Formula	Space group	System	experiment	Method	Remark	Result
TiCoGe	P31m	neutral N interstitial, 27-atom cell	-	DFT-PBE	-	density of states within about 0.4 eV of the Fermi level 0.756 states/eV per atom; spin polarisation near the Fermi level 2.25 %; net spin moment of the cell 1.366 μB; largest spin moment on one atom 0.462 μB
Ga2O3	R-3	(11-20) surface, 7.6 Å film	-	RPBE	-	ionization energy 7.55 eV
rhombohedral ScAlO$_{3}$ (scandium aluminate)	R-3c, No. 167	-	-	revPBE	-	hole mass (harmonic mean over directions) 0.936 m_e
orthorhombic ordered W$_{0.5}$Mo$_{0.5}$N	Pnnm, No. 58	-	-	PET-MAD-S 1.6 (machine-learned potential)	-	formation energy -0.41 eV per atom
Co5Pd3N2	I4/mmm	-	-	PET-OMat-S (machine-learned potential)	-	shear modulus (Hill average) 73.73 GPa; Young's modulus (Hill average) 195.5 GPa; highest zone-centre vibration of the computed cell 543.0 cm⁻¹
cotunnite-type SrH2	Pnma	(001) surface, 18.0 Å film	-	RPBE	-	electron affinity 1.24 eV
orthorhombic Hg$_{3}$CdS$_{2}$Te$_{2}$	Cmm2, No. 35	-	-	DFT (LDA)	-	bulk modulus 54 GPa
(110)-oriented fcc copper surface	-	film thickness 6.3 Å	Cu (Fm-3m): mean surface energy 1.65 J/m²	DFT-PBE	-	surface energy 1.91 J/m²
rhombohedral GeTiO$_{3}$	R-3, No. 148	two-dimensional crystal, 1L	-	DFT (LDA)	doubtful: it includes the strain energy of another functional's geometry	formation energy -2.53 eV per atom
Rh$_{2}$S$_{3}$ (rhodium(III) sulfide)	-	(0001) thin film, approximately 8 Å thick, with Al on the outermost Rh sites	-	HSE06@PBE	-	computed band gap 1.92 eV
(10-10)-oriented lonsdaleite germanium surface	-	slab thickness 6.9 Å, H-passivated	-	DFT-PBE	-	computed smallest direct gap 1.113 eV
PbTiO3	Pmm2	P substituting for O (site 1 of 3), under +0.75% of biaxial strain in the (100) plane, 1 in 18	-	DFT-PBEsol	doubtful: the moment doesn't fit the electron count, so bands are partly filled on this k-mesh	computed widest gap near the Fermi level 0.845 eV; computed gap between filled and empty levels 0.000 eV
monoclinic ordered BiBr$_{0.5}$I$_{2.5}$	Cm, No. 8	-	-	PET-OMAD-S+D3(BJ) (machine-learned potential)	without LO-TO splitting	highest zone-center phonon 144 cm⁻¹
ordered HfSe$_{0.5}$S$_{1.5}$	-	two-dimensional crystal	-	DFT-HSE06	-	electron affinity 4.97 eV
IrCo	R-3m	-	-	MACE-MPA-0 (machine-learned potential)	-	volume 13.0 Å³ per atom
SrGe2	P-3m1	(11-20) surface, 10.5 Å film	-	DFT-PBE	-	work function 3.60 eV
2H-WSSe	P63mc	sheet, 1 layer	-	r²SCAN+D3(BJ)	-	mean distance to the nearest neighbour 2.450 Å; height between the outermost atoms 3.226 Å; lattice constant a 3.234 Å
tetragonal Sc$_{2}$S$_{2}$Se	I-4m2, No. 119	-	-	DFT-PBEsol	-	volume 23.5 Å³ per atom
trigonal CuInTe$_{2}$ (copper indium telluride)	P3m1, No. 156	-	CuInTe2 (I-42d): bulk modulus 45 GPa (at room temperature)	DFT-PBE	-	bulk modulus 40 GPa
triclinic SiO$_{2}$ (silica)	P1, No. 1	-	-	DFT-PBE	-	lattice constant a 4.962 Å; lattice constant b 7.146 Å; lattice constant c 7.146 Å
Pt2S3Te	P3m1	neutral S-on-Te antisite, 24-atom cell, from the pure elements	-	PBE+D3(BJ)	-	formation energy -0.46 eV
beta-gallium selenide	P6$_{3}$/mmc, No. 194	-	GaSe (phase not stated): formation enthalpy -35 kcal/mol (298 K, combustion calorimetry)	PBE+D3(BJ)	-	formation energy -0.57 eV per atom
β-manganese monoboride	-	-	-	DFT-PBEsol	-	density of states within about 0.2 eV of the Fermi level 0.556 states/eV per atom; spin polarisation near the Fermi level 29.33 %; largest spin moment on one atom 1.736 μB
MnAu4	I4/m	(110) surface, 9.1 Å film	-	DFT-PBEsol	-	magnetic moment 0.87 μB per atom
trigonal Al$_{10}$MoTi	P312, No. 149	neutral Ti antisite on the Al site ($\mathrm{Ti_{Al}}$) (site 4 of 5), cell size N$_{atoms}$ = 36	-	DFT-PBE	-	density of states within about 0.4 eV of the Fermi level 0.474 states/eV per atom
orthorhombic In$_{2}$Te$_{5}$ (diindium pentatelluride)	Cmc2$_{1}$, No. 36	-	In2Te5 (C2/c): volume 35.19 Å³/atom (diffraction)	rev-vdW-DF2	-	volume 34.7 Å³ per atom
cubic Si$_{5}$C$_{3}$	P-43m, No. 215	-	-	DFT-PBE	-	volume 12.7 Å³ per atom
rhombohedral HgK$_{4}$AsP	R3m, No. 160	-	-	AM05	-	volume 36.6 Å³ per atom
monoclinic ordered Sc$_{0.5}$Al$_{0.5}$N	Cm, No. 8	-	-	DFT-PBE	-	mean electronic relative permittivity 5.851; long-wavelength refractive index (mean over directions) 2.419
(010)-oriented orthorhombic Sr$_{3}$P$_{4}$ surface	Fdd2, No. 43	film thickness 12.9 Å	-	DFT-PBE	doubtful: it includes the strain energy of another functional's geometry	surface energy 0.53 J/m²
(11-20)-oriented trigonal NiPtCo surface	P3m1, No. 156	film thickness 6.6 Å	-	EAM (force field)	-	surface energy 2.47 J/m²
rhombohedral ordered Sc$_{0.5}$In$_{0.5}$N	R3m, No. 160	-	-	DFT-r2SCAN	-	static dielectric constant 11.9